Experimentally, InAs (F-43m) has a Poisson's ratio of 0.282 (isotropic average of measured elastic constants), a longitudinal speed of sound of 4.35 km/s and a transverse speed of sound of 2.35 km/s. Experimentally, InAs (sphalerite, F-43m) has a Debye temperature of 249 K (0 K).
Q: What does DFT (PBEsol) give for rock-salt InAs in Fm-3m?
A: The elastic constant C44 is 17.88 GPa, the Poisson's ratio (Hill average) is 0.320, the longitudinal speed of sound in a polycrystal is 4.009 km/s, the transverse speed of sound in a polycrystal is 2.062 km/s and the elastic Debye temperature is 243.5 K.

Task: estimate the DFT (PBEsol) result for PbSi5C3Ge3 in P3m1, No. 156 (+2.25% uniaxial strain along [1-100]).
Answer: density of states within about 0.4 eV of the Fermi level 0.110 states/eV per atom, energy relative to the unstrained cell 3.683 meV/atom and uniaxial stress, positive in tension 3.147 GPa

Q: What does HSE06@PBE give for WMoSeTe3 in P3m1, No. 156?
A: The calculated band gap is 1.06 eV.

Task: estimate the PBE+U result for Rb2KFe2O4 in Cmcm, No. 63.
Answer: largest spin moment on one atom 3.710 μB

Task: estimate the PET-OMat-S (machine-learned potential) result for Al5P3As2 in R3m.
Answer: bulk modulus 75 GPa

Q: What does SCAN give for Li3La in Pm-3m?
A: The volume is 27.8 Å³/atom.

Task: estimate the PBE0@PBE result for In2AlAs3 in I-4m2, No. 119.
Answer: calculated smallest direct gap 1.491 eV

Q: What does DFT (PBEsol) give for TaTiV2O8 in Cm, No. 8?
A: The formation energy is -2.69 eV/atom.